First-principles data

[SevenNet-0 (machine-learned potential)] TiNb2Ru4Al intermetallic (R-3m), -2% biaxial strain in the (0001) plane: average volume per atom = 15 A^3/atom
[GGA-PBEsol] TaO2 (tantalum oxide) (Fm-3m): average volume per atom = 10 A^3/atom; vs experiment: TaO2 (I41/a): volume 11.31 Å³/atom (diffraction)
[MS-B86bl] NbRuMo6 intermetallic (P4/mmm): average volume per atom = 16 A^3/atom
[GGA-PBEsol] Nb5Ir4Pd intermetallic (P4/mmm): average volume per atom = 16 A^3/atom
[GGA-PBEsol] CoPd (Pmma), at 20 GPa: average volume per atom = 12 A^3/atom
[GGA-PBEsol] BaAl2ZrO6 (barium aluminum zirconium oxide) (R32): average volume per atom = 11 A^3/atom
[r²SCAN] RhCu7 intermetallic (Fm-3m), -1% biaxial strain in the (001) plane: average volume per atom = 12 A^3/atom
[GGA-PBEsol] Sc3Mn2PtGe3 (Amm2), no spin: average volume per atom = 16 A^3/atom
[r²SCAN] Hf2ZrTiO8 (hafnium zirconium titanium oxide) (Pmm2): average volume per atom = 20 A^3/atom
[GGA-PBEsol] Ba2CaAu intermetallic (Pmmn): average volume per atom = 42 A^3/atom
[DFT-LDA] Ge1 Ni3 Pt1 Si1 (P-6m2): average volume per atom = 12 A^3/atom
[GGA-PBEsol] MgSc2Co intermetallic (P4/mmm): average volume per atom = 19 A^3/atom
[MACE-MPA-0 (machine-learned potential)] W2NiAg intermetallic (Pmm2), at 4 GPa: average volume per atom = 15 A^3/atom
[GAM] Au2AgZn intermetallic (P4/mmm): average volume per atom = 18 A^3/atom
[r2SCAN+rVV10] cubic Laves phase ZrCo2: average volume per atom = 13 A^3/atom; vs experiment: volume 13.89 Å³/atom (diffraction)
[PET-OMat-S (machine-learned potential)] Mo5Ru3Ni2 intermetallic (Cm), at 10 GPa: average volume per atom = 14 A^3/atom
[MACE-MPA-0 (machine-learned potential)] CoAlGe (cobalt aluminum germanide) (Imma): average volume per atom = 15 A^3/atom
[rVV10] Hf2 S2 Se4 V1 (P-3m1), -1.6% uniaxial strain along [0001]: average volume per atom = 23 A^3/atom
[GGA-PBEsol] Zr2Cu3AgGe4 (C222): average volume per atom = 16 A^3/atom
[HSE] VRh8 intermetallic (I4/mmm), at 6 GPa: average volume per atom = 13 A^3/atom
[HSE03] Ba2Au2Zn intermetallic (C2/m), -0.8% biaxial strain in the (001) plane: average volume per atom = 31 A^3/atom
[r2SCAN+rVV10] LuFe2CoC (lutetium iron cobalt carbide) (P4/mmm): average volume per atom = 12 A^3/atom
[r²SCAN] As5 Ga5 In2 Sb2 (R3m), at 2 GPa: average volume per atom = 25 A^3/atom
[rVV10] C2 Cu1 N2 Se2 (C2/m): average volume per atom = 18 A^3/atom
[r²SCAN] K4NiO4 (potassium nickel oxide) (C2/m), spins alternating (001) planes: average volume per atom = 18 A^3/atom
[SevenNet-0+D3(BJ) (machine-learned potential)] Ag1 Ga1 Hg2 S2 Se2 (Cm): average volume per atom = 25 A^3/atom
[MACE-MPA-0 (machine-learned potential)] MnCu4S5 (manganese copper sulfide) (I-4), -1% biaxial strain in the (001) plane: average volume per atom = 18 A^3/atom
[MEAM (force field)] MnFe2Co intermetallic (I4/mmm): average volume per atom = 12 A^3/atom
[PET-OMat-S (machine-learned potential)] TiNbZn4 intermetallic (F-43m): average volume per atom = 15 A^3/atom
[GGA-PBEsol] anticotunnite Mg2Ge: average volume per atom = 20 A^3/atom
[rev-vdW-DF2] ordered TiCl1.5Br1.5 (Amm2): average volume per atom = 26 A^3/atom
[r²SCAN] C1 Ge3 Si2 (P3m1), -2% biaxial strain in the (10-10) plane: average volume per atom = 18 A^3/atom